Simulation summary

Within r2SCAN meta-GGA, Mn3As in No. 63 is found to have a volume of 15.3 Å³ per atom.
When KOH (P21/c) is measured, the volume is 14.04 Å³/atom (diffraction). Within optB86b-vdW, KOH in P21/c is found to have a volume of 13.5 Å³ per atom.
In experiments on Nb2CaO6 (Pbcn), the volume is 12.41 Å³/atom (diffraction). Nb2CaO6 in No. 7 was studied in r2SCAN+U, where its volume equals 13.1 Å³ per atom.
Measurements on HgOHF (P212121) find a volume of 12.59 Å³/atom (diffraction). HgOHF in No. 19 was studied in r2SCAN meta-GGA, where its volume equals 12.8 Å³ per atom.
Experiment gives MgIr2 (P63/mmc) a volume of 16.17 Å³/atom (diffraction). MgIr2 in Cmcm was studied in r2SCAN+rVV10, where its volume equals 14.6 Å³ per atom.
Ir3Fe5 in No. 65 was studied in r2SCAN meta-GGA, where its volume equals 13.2 Å³ per atom.
RhHfY in No. 129 was studied in r2SCAN+rVV10, where its volume equals 22.7 Å³ per atom.
Within r2SCAN+rVV10, CdNdAsO in No. 129 is found to have a volume of 19.8 Å³ per atom.